First-principles data

Within PBE, trigonal AuBiTe<sub>2</sub> (#156) is found to have an electronic density of states near the Fermi level (within about 0.2 eV) of 0.277 states/eV per atom and an average electron speed at the Fermi level of 4.164 10⁵ m/s.
orthorhombic FePtB (#69) was studied in PW91, where its electronic density of states near the Fermi level (within about 0.2 eV) equals 0.620 states/eV per atom, its spin polarisation of the electronic states near the Fermi level equals -34.80 % and its highest spin moment of any atom equals 2.408 μB.
cubic titanium carbide (TiC) (#225) (constrained to the HfC lattice) was studied in LDA, where its electronic density of states near the Fermi level (within about 0.2 eV) equals 0.178 states/eV per atom and its average electron speed at the Fermi level equals 5.183 10⁵ m/s.
rhombohedral Sn<sub>2</sub>Ge<sub>5</sub>C (#160) was studied in r²SCAN, where its electronic density of states near the Fermi level (within about 0.2 eV) equals 0.072 states/eV per atom.
tetragonal Ba<sub>2</sub>BiNbO<sub>6</sub> (#123) (constrained to the Pb<sub>2</sub>BiNbO<sub>6</sub> lattice) was studied in PBE, where its electronic density of states near the Fermi level (within about 0.2 eV) equals 0.118 states/eV per atom.
monoclinic Ni<sub>3</sub>Ag<sub>2</sub>CuSn<sub>2</sub> (#6) ((010) biaxial strain, ε = +1.5%) was studied in RPBE, where its electronic density of states near the Fermi level (within about 0.2 eV) equals 0.495 states/eV per atom.
Within WC, cubic HgY (#221) is found to have an electronic density of states near the Fermi level (within about 0.2 eV) of 1.032 states/eV per atom and an average electron speed at the Fermi level of 3.628 10⁵ m/s.
hexagonal Pb<sub>2</sub>CGe (#187) was studied in rev-vdW-DF2 (remark: doubtful: the k-mesh, or the interpolation on it, may be too coarse), where its electronic density of states near the Fermi level (within about 0.2 eV) equals 0.845 states/eV per atom and its average electron speed at the Fermi level equals 4.711 10⁵ m/s.
Within rev-vdW-DF2, a sheet of tungsten ditelluride (WTe<sub>2</sub>) is found to have an electronic density of states near the Fermi level (within about 0.2 eV) of 0.162 states/eV per atom.
Within LDA, D022 vanadium trialuminide (remark: doubtful) is found to have an electronic density of states near the Fermi level (within about 0.2 eV) of 0.209 states/eV per atom.
hexagonal AgInPCl (#187) (pressure: 4 GPa) was studied in rVV10, where its electronic density of states near the Fermi level (within about 0.2 eV) equals 0.482 states/eV per atom and its average electron speed at the Fermi level equals 5.577 10⁵ m/s.
Within PBEsol, orthorhombic HfW<sub>3</sub>C<sub>2</sub>N<sub>2</sub> (#25) is found to have an electronic density of states near the Fermi level (within about 0.2 eV) of 0.448 states/eV per atom.
Within PBE, tetragonal AlCu (#123) is found to have an electronic density of states near the Fermi level (within about 0.2 eV) of 0.343 states/eV per atom and an average electron speed at the Fermi level of 9.426 10⁵ m/s.
bcc sodium was studied in PBEsol, where its electronic density of states near the Fermi level (within about 0.2 eV) equals 0.458 states/eV per atom, its average electron speed at the Fermi level equals 10.71 10⁵ m/s, its polycrystalline shear modulus in the Voigt-Reuss-Hill approximation equals 2.82 GPa, its isotropic Young's modulus in the Voigt–Reuss–Hill (VRH) scheme equals 7.57 GPa, its elastic constant C<sub>11</sub> equals 8.86 GPa and its elastic constant C<sub>12</sub> equals 7.40 GPa. Experiment gives it a shear modulus of 2.53 GPa, a Young's modulus of 6.8 GPa (bcc), a C11 of 7.39 GPa (single crystal, 299 K, low reliability) and a C12 of 6.3 GPa.
monoclinic Ti<sub>3</sub>MoSi<sub>4</sub> (#6) (+3% axial strain along [010] at fixed cross-section) was studied in PBEsol, where its electronic density of states near the Fermi level (within about 0.2 eV) equals 0.701 states/eV per atom.
monoclinic CuIn<sub>4</sub> (#12) (pressure: 1.5 GPa) was studied in RPBE, where its electronic density of states near the Fermi level (within about 0.2 eV) equals 0.428 states/eV per atom.
trigonal InBP<sub>2</sub> (#156) was studied in PBE+D3, where its electronic density of states near the Fermi level (within about 0.2 eV) equals 0.118 states/eV per atom.
orthorhombic Hf<sub>4</sub>CP<sub>3</sub> (#47) was studied in LDA, where its electronic density of states near the Fermi level (within about 0.2 eV) equals 0.371 states/eV per atom.
Within TPSS, tetragonal ReMoO<sub>6</sub> (#99) is found to have an electronic density of states near the Fermi level (within about 0.2 eV) of 0.166 states/eV per atom.
Within PBEsol, monoclinic Zr<sub>2</sub>TiPtSi<sub>4</sub> (#6) (+2% biaxial (100) strain at constant perpendicular cell length) is found to have an electronic density of states near the Fermi level (within about 0.2 eV) of 0.466 states/eV per atom.
HgPbF6 (P4/mmm) was studied in PBE, where its electronic density of states near the Fermi level (within about 0.2 eV) equals 0.134 states/eV per atom.
CsCl-type CoFe was studied in AM05, where its electronic density of states near the Fermi level (within about 0.2 eV) equals 0.728 states/eV per atom, its average electron speed at the Fermi level equals 3.786 10⁵ m/s, its spin polarisation of the electronic states near the Fermi level equals -57.14 % and its highest spin moment of any atom equals 2.769 μB. Experiment gives CoFe (Pm-3m) an ordered moment of 2.8 μB (for Fe, ordered alloy, approximate, neutron diffraction and magnetization).
Within PBEsol, tetragonal Cu<sub>2</sub>CoMnO<sub>4</sub> (#119) is found to have an electronic density of states near the Fermi level (within about 0.2 eV) of 0.427 states/eV per atom, a spin polarisation of the electronic states near the Fermi level of 35.75 % and a highest spin moment of any atom of 3.573 μB.
L12 MnZn<sub>3</sub> was studied in LDA (VWN) (remark: not the ground state), where its electronic density of states near the Fermi level (within about 0.2 eV) equals 0.601 states/eV per atom, its average electron speed at the Fermi level equals 4.650 10⁵ m/s, its spin polarisation of the electronic states near the Fermi level equals -24.57 % and its highest spin moment of any atom equals 2.704 μB. As measured, MnZn3 (α) has an ordered moment of 2.5 μB (for Mn, neutron diffraction).